First-principles data

With PBEsol, we obtain for rock-salt RbI (Fm-3m) a longitudinal wave speed c_L in a polycrystal of 2.235 km/s, an isotropic aggregate V_S of 1.207 km/s and a Debye temperature derived from elastic moduli of 110.0 K. Experimentally, it has a longitudinal speed of sound of 2.245 km/s (298 K), a transverse speed of sound of 1.16 km/s (B1, polycrystal) and a Debye temperature of 107.8 K (NaCl structure, 0 K, from elastic constants, low-temperature limit). Calculations on zincblende boron phosphide (F-43m) (-1% [111] uniaxial strain) with PBEsol yield a longitudinal wave speed c_L in a polycrystal of 11.42 km/s, an isotropic aggregate V_S of 7.394 km/s and a Debye temperature derived from elastic moduli of 1072 K. As measured, unstrained BP (F-43m) has a Debye temperature of 985 K. With PBEsol, we obtain for MgZnO2 (P4/mmm) (+1.5% shear strain between [001] and [100]) a longitudinal wave speed c_L in a polycrystal of 7.547 km/s, an isotropic aggregate V_S of 4.258 km/s and a Debye temperature derived from elastic moduli of 664.9 K. With PET-OMAD-S (machine-learned potential), we obtain for sodium oxide (Fm-3m) a longitudinal wave speed c_L in a polycrystal of 6.061 km/s, an isotropic aggregate V_S of 3.512 km/s and a Debye temperature derived from elastic moduli of 479.5 K. Calculations on gold (Fm-3m) (under 6 GPa) with PET-OMAD-S (machine-learned potential) yield a longitudinal wave speed c_L in a polycrystal of 3.391 km/s, an isotropic aggregate V_S of 1.106 km/s and a Debye temperature derived from elastic moduli of 147.7 K. Experimentally, Au (Fm-3m) at ambient pressure has a longitudinal speed of sound of 3240 m/s (293 K, hard drawn), a transverse speed of sound of 1.2 km/s (approximate) and a Debye temperature of 165 K (low-temperature value). Calculations on IrSn2 (Fm-3m) with PET-OMAD-S (machine-learned potential) yield a longitudinal wave speed c_L in a polycrystal of 3.847 km/s, an isotropic aggregate V_S of 1.761 km/s and a Debye temperature derived from elastic moduli of 213.4 K. Calculations on cubic boron arsenide (F-43m) (biaxial ε_∥ = +1.2%, (110) plane) with PBEsol yield a longitudinal wave speed c_L in a polycrystal of 7.596 km/s, an isotropic aggregate V_S of 4.927 km/s and a Debye temperature derived from elastic moduli of 668.6 K. When unstrained BAs (zincblende, F-43m) is measured, the Debye temperature is 800 K. Calculations on GeSiC2 (P-4m2) (biaxial ε_∥ = -2%, (100) plane) with PBEsol yield a longitudinal wave speed c_L in a polycrystal of 9.778 km/s, an isotropic aggregate V_S of 5.971 km/s and a Debye temperature derived from elastic moduli of 890.3 K. Calculations on rocksalt potassium bromide (Fm-3m) with PBEsol yield a longitudinal wave speed c_L in a polycrystal of 3.067 km/s, an isotropic aggregate V_S of 1.704 km/s and a Debye temperature derived from elastic moduli of 172.4 K. In experiments on it, the longitudinal speed of sound is 3.08 km/s (298 K), the transverse speed of sound is 1.7 km/s (at 298 K) and the Debye temperature is 173 K (0 K). With PET-OMAD-S (machine-learned potential), we obtain for B1 yttrium monosulfide (under 0.5 GPa) a longitudinal wave speed c_L in a polycrystal of 5.564 km/s, an isotropic aggregate V_S of 2.884 km/s and a Debye temperature derived from elastic moduli of 352.8 K. Measurements on YS (Fm-3m) at ambient pressure find a longitudinal speed of sound of 5.794 km/s (single crystal, isotropic average of ultrasonic single-crystal elastic constants) and a transverse speed of sound of 3.181 km/s (single crystal, isotropic average of ultrasonic single-crystal elastic constants). Measurements on YS (NaCl structure, Fm-3m) at ambient pressure find a Debye temperature of 387 K (from elastic constants). Calculations on Mg4Ag4Sb3As (P-43m) with PBEsol yield a longitudinal wave speed c_L in a polycrystal of 3.891 km/s, an isotropic aggregate V_S of 1.698 km/s and a Debye temperature derived from elastic moduli of 204.0 K. With PBEsol, we obtain for ScAl2N3 (I-4m2) (-0.5% [110] uniaxial strain) a longitudinal wave speed c_L in a polycrystal of 9.020 km/s, an isotropic aggregate V_S of 4.548 km/s and a Debye temperature derived from elastic moduli of 669.7 K. With PBE, we obtain for Cs4I3Br (Im-3m) a longitudinal wave speed c_L in a polycrystal of 2.479 km/s, an isotropic aggregate V_S of 1.394 km/s and a Debye temperature derived from elastic moduli of 129.0 K. With PBEsol, we obtain for ScAlN2 (R-3m) (+2.25% [0001]/[11-20] shear strain) a longitudinal wave speed c_L in a polycrystal of 10.23 km/s, an isotropic aggregate V_S of 6.136 km/s and a Debye temperature derived from elastic moduli of 946.4 K. Calculations on lithium borocarbide (P6_3/mmc) (-0.5% [1-100] uniaxial strain) with PBEsol yield a longitudinal wave speed c_L in a polycrystal of 12.46 km/s, an isotropic aggregate V_S of 7.882 km/s and a Debye temperature derived from elastic moduli of 1320 K. With PBEsol, we obtain for GaAlP2 (P-4m2) (biaxial ε_∥ = +3.6%, (110) plane) a longitudinal wave speed c_L in a polycrystal of 6.596 km/s, an isotropic aggregate V_S of 3.882 km/s and a Debye temperature derived from elastic moduli of 464.6 K. With PBEsol, we obtain for zinc-blende ZnSe (F-43m) (+3% biaxial strain in the (110) plane) a longitudinal wave speed c_L in a polycrystal of 4.223 km/s, an isotropic aggregate V_S of 2.339 km/s and a Debye temperature derived from elastic moduli of 272.1 K. In the lab, unstrained ZnSe (F-43m) shows a longitudinal speed of sound of 4.27 km/s (298 K) and a transverse speed of sound of 2.46 km/s. In the lab, unstrained ZnSe (cubic, F-43m) shows a Debye temperature of 273 K (300 K). With PET-OMAD-S (machine-learned potential), we obtain for LiF (Fm-3m) a longitudinal wave speed c_L in a polycrystal of 7.730 km/s, an isotropic aggregate V_S of 4.575 km/s and a Debye temperature derived from elastic moduli of 753.9 K. When it is measured, the longitudinal speed of sound is 7.323 km/s (isotropic speed), the transverse speed of sound is 4.305 km/s (NaCl structure, polycrystal, derived from elastic constants and density, VRH average) and the Debye temperature is 730 K (calorimetric, near 0 K, from T^3 law). With PET-OMAD-S (machine-learned potential), we obtain for sphalerite (zinc sulfide) (under 10 GPa) a longitudinal wave speed c_L in a polycrystal of 5.871 km/s, an isotropic aggregate V_S of 2.555 km/s and a Debye temperature derived from elastic moduli of 332.0 K. In experiments on ZnS (F-43m) at ambient pressure, the longitudinal speed of sound is 5.4 km/s (from the elastic moduli and density). In experiments on ZnS (cubic, F-43m) at ambient pressure, the Debye temperature is 315 K (300 K). In experiments on ZnS (sphalerite, F-43m) at ambient pressure, the transverse speed of sound is 2.56 km/s (mean value for mineral). With PET-OMat-S (machine-learned potential), we obtain for Al4AsP3 (P-43m) a longitudinal wave speed c_L in a polycrystal of 7.224 km/s, an isotropic aggregate V_S of 4.116 km/s and a Debye temperature derived from elastic moduli of 489.8 K. With PBEsol, we obtain for HfTiC (Cmmm) a longitudinal wave speed c_L in a polycrystal of 6.064 km/s, an isotropic aggregate V_S of 3.467 km/s and a Debye temperature derived from elastic moduli of 471.6 K. With PET-OMAD-S (machine-learned potential), we obtain for LiRuIn2 (Fm-3m) a longitudinal wave speed c_L in a polycrystal of 4.374 km/s, an isotropic aggregate V_S of 2.260 km/s and a Debye temperature derived from elastic moduli of 295.3 K. With PBEsol, we obtain for antifluorite Li2S (Fm-3m) (+3% shear strain between [110] and [001]) a longitudinal wave speed c_L in a polycrystal of 7.170 km/s, an isotropic aggregate V_S of 4.458 km/s and a Debye temperature derived from elastic moduli of 592.3 K. Calculations on CsCl-type cesium bromide (under 4 GPa) with PET-OMAD-S (machine-learned potential) yield a longitudinal wave speed c_L in a polycrystal of 3.247 km/s, an isotropic aggregate V_S of 1.780 km/s and a Debye temperature derived from elastic moduli of 185.7 K. Measurements on CsBr (CsCl type, Pm-3m) at ambient pressure find a longitudinal speed of sound of 2.478 km/s (single crystal, 298 K, Hill average of single-crystal constants, ultrasonic pulse) and a transverse speed of sound of 1.413 km/s (single crystal, 286 K, Hill average of single-crystal constants, ultrasonic pulse). Measurements on CsBr (Pm-3m) at ambient pressure find a Debye temperature of 119 K. With PET-MAD-S 1.6 (machine-learned potential), we obtain for Ba2MgWSe6 (Fm-3m) a longitudinal wave speed c_L in a polycrystal of 3.911 km/s, an isotropic aggregate V_S of 2.045 km/s and a Debye temperature derived from elastic moduli of 228.3 K. With PET-OMAD-S (machine-learned potential), we obtain for AlGa3Sb4 (P-43m) a longitudinal wave speed c_L in a polycrystal of 4.014 km/s, an isotropic aggregate V_S of 2.271 km/s and a Debye temperature derived from elastic moduli of 245.7 K. With PET-OMat-S (machine-learned potential), we obtain for TaNb (Pm-3m) a longitudinal wave speed c_L in a polycrystal of 4.021 km/s, an isotropic aggregate V_S of 1.209 km/s and a Debye temperature derived from elastic moduli of 155.7 K. When Nb0.5Ta0.5 (alloy, Im-3m) is measured, the Debye temperature is 261 K. Calculations on cubic antiperovskite Ca3NBi with PET-OMAD-S (machine-learned potential) yield a longitudinal wave speed c_L in a polycrystal of 5.034 km/s, an isotropic aggregate V_S of 3.198 km/s and a Debye temperature derived from elastic moduli of 369.6 K. With PBEsol, we obtain for rutile GeO2 (P42/mnm) (+4.5% biaxial strain in the (100) plane) a longitudinal wave speed c_L in a polycrystal of 7.644 km/s, an isotropic aggregate V_S of 4.495 km/s and a Debye temperature derived from elastic moduli of 692.4 K. Experimentally, unstrained GeO2 (rutile, P42/mnm) has a longitudinal speed of sound of 8.56 km/s (298 K), a transverse speed of sound of 4.902 km/s (293 K, Hill average of single-crystal elastic constants, ultrasonic pulse) and a Debye temperature of 773.3 K (293 K, from elastic constants, Hill average of single-crystal elastic constants, ultrasonic pulse). With PBEsol, we obtain for B3 beryllium selenide a longitudinal wave speed c_L in a polycrystal of 5.911 km/s, an isotropic aggregate V_S of 3.524 km/s and a Debye temperature derived from elastic moduli of 452.3 K. Calculations on zincblende aluminum antimonide (biaxial ε_∥ = -3%, (110) plane) with PBEsol yield a longitudinal wave speed c_L in a polycrystal of 4.805 km/s, an isotropic aggregate V_S of 2.571 km/s and a Debye temperature derived from elastic moduli of 281.4 K. In experiments on unstrained AlSb (F-43m), the longitudinal speed of sound is 4.91 km/s and the transverse speed of sound is 2.84 km/s. In experiments on unstrained AlSb (zincblende, F-43m), the Debye temperature is 292 K (300 K). Calculations on B2AsSb (R3m) (+3% uniaxial strain along [0001]) with PBEsol yield a longitudinal wave speed c_L in a polycrystal of 6.500 km/s, an isotropic aggregate V_S of 4.170 km/s and a Debye temperature derived from elastic moduli of 539.8 K.